| crystal | space group | system | functional | remark | result | measured |
|---|---|---|---|---|---|---|
| SnVS<sub>4</sub> | Cmmm, no. 65 | at 1.5 GPa | AM05 | - | DOS near E<sub>F</sub> (about ±0.2 eV) 0.443 states/eV per atom; spin polarisation near the Fermi level 59.14 %; maximum atom-resolved spin moment 1.151 Bohr magnetons | - |
| AlMn<sub>2</sub>B<sub>2</sub> MAB phase | - | - | revPBE | - | DOS near E<sub>F</sub> (about ±0.2 eV) 0.498 states/eV per atom; spin polarisation near the Fermi level 35.74 %; maximum atom-resolved spin moment 0.426 Bohr magnetons | ordered moment = 0.71 μB (for Mn, 1.6 K, neutron powder diffraction) |
| Ta2Nb3P5 | C2/m | - | PBEsol | - | DOS near E<sub>F</sub> (about ±0.2 eV) 0.616 states/eV per atom | - |
| rock salt TaC | - | - | r²SCAN | - | DOS near E<sub>F</sub> (about ±0.2 eV) 0.300 states/eV per atom; Fermi velocity averaged over the Fermi surface 9.977 10⁵ m/s | - |
| AlRuAuNi | Pmmm, no. 47 | at 9 GPa | LDA | - | DOS near E<sub>F</sub> (about ±0.2 eV) 0.818 states/eV per atom; Fermi velocity averaged over the Fermi surface 2.615 10⁵ m/s | - |
| Ti<sub>2</sub>SiGe | Pmmm, no. 47 | -0.8% uniaxial strain along [100] | r²SCAN | - | DOS near E<sub>F</sub> (about ±0.2 eV) 0.522 states/eV per atom | - |
| CoPdSi2 | P21/m | +1.2% shear strain between [100] and [010] | PBE | - | DOS near E<sub>F</sub> (about ±0.2 eV) 0.329 states/eV per atom; elastic strain energy 0.612 meV per atom; shear stress σ<sub>s</sub> 1.219 GPa | - |
| Ti<sub>4</sub>ZrN<sub>5</sub> | R-3m, no. 166 | -0.8% biaxial strain in the (10-10) plane | LAK | - | DOS near E<sub>F</sub> (about ±0.2 eV) 0.411 states/eV per atom; elastic strain energy 2.086 meV per atom; mean in-plane stress (negative in compression) -4.546 GPa | - |
| MoN | P6<sub>3</sub>/mmc, no. 194 | - | LDA | - | DOS near E<sub>F</sub> (about ±0.2 eV) 0.372 states/eV per atom | - |
| Zr<sub>2</sub>HfN<sub>3</sub> | P-3m1, no. 164 | +2.25% uniaxial strain along [0001] | LDA | - | DOS near E<sub>F</sub> (about ±0.2 eV) 0.321 states/eV per atom | - |
| WHfC<sub>2</sub> | P4/mmm, no. 123 | on the lattice of HfTaC2 | PBEsol | - | DOS near E<sub>F</sub> (about ±0.2 eV) 0.366 states/eV per atom; Fermi velocity averaged over the Fermi surface 7.510 10⁵ m/s; Voigt–Reuss–Hill shear modulus 190.9 GPa; Hill Young's modulus E<sub>H</sub> 463.5 GPa; single-crystal elastic constant C11 499.0 GPa; single-crystal elastic constant C12 209.6 GPa | - |
| MoWZr<sub>2</sub>N<sub>4</sub> | Cm, no. 8 | - | rev-vdW-DF2 | doubtful: the average over energy may be far from the value at the Fermi level itself, and can even change the other way | DOS near E<sub>F</sub> (about ±0.2 eV) 0.307 states/eV per atom | - |
| MoTaHfC<sub>3</sub> | P3m1, no. 156 | - | optB88-vdW | - | DOS near E<sub>F</sub> (about ±0.2 eV) 0.408 states/eV per atom | - |
| PdSe | P6<sub>3</sub>/mmc, no. 194 | - | PBEsol | - | DOS near E<sub>F</sub> (about ±0.2 eV) 0.459 states/eV per atom; Voigt–Reuss–Hill shear modulus 11.22 GPa; Hill Young's modulus E<sub>H</sub> 32.74 GPa; energy relative to the P42/m phase 32.16 meV per atom | - |
| LiScFe2O4 | P4/mmm | - | r²SCAN | - | DOS near E<sub>F</sub> (about ±0.2 eV) 0.271 states/eV per atom; spin polarisation near the Fermi level -58.39 %; maximum atom-resolved spin moment 3.196 Bohr magnetons | - |
| ZrSiCSn | P3m1, no. 156 | on the lattice of GeSiCSn | LAK | - | DOS near E<sub>F</sub> (about ±0.2 eV) 0.140 states/eV per atom | - |
| VFeSr<sub>2</sub>O<sub>6</sub> | P4/mmm, no. 123 | - | r²SCAN | - | DOS near E<sub>F</sub> (about ±0.2 eV) 0.206 states/eV per atom; spin polarisation near the Fermi level -14.56 %; maximum atom-resolved spin moment 3.517 Bohr magnetons | - |
| CrMoC2 | R-3m | -2% biaxial strain in the (0001) plane | LDA | - | DOS near E<sub>F</sub> (about ±0.2 eV) 0.580 states/eV per atom; Fermi velocity averaged over the Fermi surface 3.378 10⁵ m/s; spin polarisation near the Fermi level 38.72 %; maximum atom-resolved spin moment 1.871 Bohr magnetons | - |
| TiZrSiGe | Pmm2, no. 25 | - | PBE | - | DOS near E<sub>F</sub> (about ±0.2 eV) 0.401 states/eV per atom | - |
| Ru2FeNi | C2/m | ε_biax = -1.2% in the (001) plane | PW91 | - | DOS near E<sub>F</sub> (about ±0.2 eV) 1.090 states/eV per atom; Fermi velocity averaged over the Fermi surface 3.678 10⁵ m/s; spin polarisation near the Fermi level -0.67 %; maximum atom-resolved spin moment 2.265 Bohr magnetons | - |
| NiIrRu<sub>2</sub> | P3m1, no. 156 | - | PBEsol | - | DOS near E<sub>F</sub> (about ±0.2 eV) 1.042 states/eV per atom | - |
| Zr<sub>2</sub>Ba<sub>2</sub>Se<sub>3</sub>Te<sub>3</sub> | P-6m2, no. 187 | - | PBE | - | DOS near E<sub>F</sub> (about ±0.2 eV) 0.329 states/eV per atom | - |
| IrPt | Pm-3m | - | vdW-DF-cx | - | DOS near E<sub>F</sub> (about ±0.2 eV) 1.478 states/eV per atom | - |
| TiZrSe<sub>4</sub> | I-4m2, no. 119 | - | LDA | - | DOS near E<sub>F</sub> (about ±0.2 eV) 0.291 states/eV per atom | - |
| LuCuSn | P63mc | - | PBE+rVV10L | - | DOS near E<sub>F</sub> (about ±0.2 eV) 0.154 states/eV per atom | - |
| Mn6FeCu | Pm-3 | - | r²SCAN | doubtful | DOS near E<sub>F</sub> (about ±0.2 eV) 1.176 states/eV per atom; Voigt–Reuss–Hill shear modulus 104.3 GPa; Hill Young's modulus E<sub>H</sub> 279.6 GPa; single-crystal elastic constant C11 512.0 GPa; single-crystal elastic constant C12 181.6 GPa; single-crystal elastic constant C44 76.00 GPa | - |
| bcc Na | - | - | PBEsol | - | DOS near E<sub>F</sub> (about ±0.2 eV) 0.463 states/eV per atom; Fermi velocity averaged over the Fermi surface 10.54 10⁵ m/s; Voigt–Reuss–Hill shear modulus 2.73 GPa; Hill Young's modulus E<sub>H</sub> 7.33 GPa; single-crystal elastic constant C11 8.65 GPa; single-crystal elastic constant C12 7.31 GPa | shear modulus = 2.53 GPa, Young's modulus = 6.8 GPa (bcc, 298 K), C11 = 7.69 GPa (bcc, single crystal, 299 K), C12 = 6.1 GPa (single crystal, 300 K) |
| AlAuNCl | R3m, no. 160 | on the lattice of AgAlNCl | vdW-DF-cx | - | DOS near E<sub>F</sub> (about ±0.2 eV) 0.533 states/eV per atom | - |
| AuBe5-type Ni<sub>5</sub>Zr | F-43m, no. 216 | - | PBE | - | DOS near E<sub>F</sub> (about ±0.2 eV) 1.167 states/eV per atom; spin polarisation near the Fermi level -23.43 %; maximum atom-resolved spin moment 0.277 Bohr magnetons | - |
| FeNiB | Ima2 | - | LDA | - | DOS near E<sub>F</sub> (about ±0.2 eV) 0.781 states/eV per atom; spin polarisation near the Fermi level -40.72 %; maximum atom-resolved spin moment 2.050 Bohr magnetons | - |
| NbTiSiGe | Pmmm, no. 47 | - | r²SCAN+rVV10 | - | DOS near E<sub>F</sub> (about ±0.2 eV) 0.461 states/eV per atom | - |
| FeMnGe | P63/mmc | - | PBE | - | DOS near E<sub>F</sub> (about ±0.2 eV) 0.756 states/eV per atom; spin polarisation near the Fermi level -23.98 %; maximum atom-resolved spin moment 2.288 Bohr magnetons | - |